MACE-MPA-0 (machine-learned potential) gives MgYNO in P4/mmm, #123 a bulk modulus B of 155 GPa. HISS predicts that Sr2ZnCd3Pb2Si2 in C2, #5 has a calculated band gap of 0.0 eV. DFT-PBEsol predicts that BeCdPo2 in Pmn21, #31 (remark: doubtful: the gap is so narrow that the bands may be inverted) has a m_e* of 0.03 m₀. DFT-r2SCAN gives MgPd2O3 in Immm, #71 an enthalpy of formation of -1.0 eV per atom. Stillinger-Weber (force field) gives CdHg3Te2Se2 in C2, #5 a transverse wave speed c_T in a polycrystalline solid of 1.543 km s⁻¹ and an elastic Debye temperature θ_D of 164.3 K. DFT-PBEsol gives ordered In0.2Ga0.8Sb in R3m, #160 (+2.4% biaxial strain in the (0001) plane) a lowest zone-centre optic mode frequency (negative when imaginary) of 28.65 cm⁻¹. DFT-PBEsol predicts that ZrVAl2 in I4/mmm has an enthalpy of formation of -0.3 eV per atom. DFT-r2SCAN predicts that ordered Mg0.25Zn0.75Se in R3m, #160 (remark: without LO-TO splitting) has a highest phonon wavenumber at q = 0 (without LO–TO splitting) of 321 cm⁻¹. DFT-HSE06 gives Ba2TiSnS6 in Fm-3m, #225 a bulk modulus B of 75 GPa. DFT-HSE06 predicts that Ba3HfZr2O9 in P-3m1, #164 has a cell parameter a of 5.920 Å, a lattice constant c of 7.251 Å, a D_calc of 6.918 g/cm^3, an average nearest-neighbor distance of 2.265 Å, a minimum first-shell coordination distance d_min of O of 2.088 Å and a longest O–X distance (X = first-shell neighbor) of 2.096 Å. Experiment gives unstrained CaF2 (Fm-3m) a volume of 13.59 Å³/atom (298 K, diffraction). DFT-PBEsol predicts that CaF2 in Fm-3m (+1% uniaxial strain along [110]) has a volume of 13 A^3/atom. DFT-PBEsol gives Zr6CN5 in P-31m, #162 a bulk modulus B of 258 GPa. r²SCAN+rVV10+SOC gives Lu2RuNi3 in R-3m (-3.6% biaxial strain in the (10-10) plane) an average DOS within approximately ±0.2 eV of the Fermi level of 0.861 states/eV per atom. DFT-r2SCAN predicts that YWF6 in Fm-3m, #225 (remark: without LO-TO splitting) has a highest phonon wavenumber at q = 0 (without LO–TO splitting) of 605 cm⁻¹. DFT-PBEsol predicts that InGa4P2Sb3 in R3m (at 2 GPa) has an average DOS within approximately ±0.2 eV of the Fermi level of 0.031 states/eV per atom. DFT-PBEsol predicts that La2SH4 in R-3m has a lowest zone-centre optic mode frequency (negative when imaginary) of 86.54 cm⁻¹, an average high-frequency dielectric constant of 7.371, a directionally averaged long-wavelength refractive index of 2.715 and an optical anisotropy Δn (n_e − n_o) of -0.101. MS2 gives In4Al3P4As3 in R3m (remark: doubtful: it includes the strain energy of another functional's geometry) an enthalpy of formation of -0.4 eV per atom. DFT-HSE06 gives BaMg2SeS2 in Immm, #71 a calculated E_g^dir of 2.809 eV. MACE-MPA-0 (machine-learned potential) gives YTiC in P4/nmm, #129 a volume of 17 A^3/atom. WC gives VGaF6 in R-3, #148 (on the lattice of NiGaF6) a magnetic moment of 0.2 μB/atom. DFT-HSE06 gives LaNbSe4 in C2/c, #15 a calculated E_g^dir of 0.516 eV. DFT (LDA) predicts that MnTlSn in I4mm, #107 has a C13 of 48.97 GPa, a C33 of 62.04 GPa and a C44 of -26.41 GPa. MS2 gives L10 MnNi a magnetic moment of 2.4 μB/atom. MACE-MPA-0 (machine-learned potential) gives BaRh2Sb in R-3m a bulk modulus B of 64 GPa.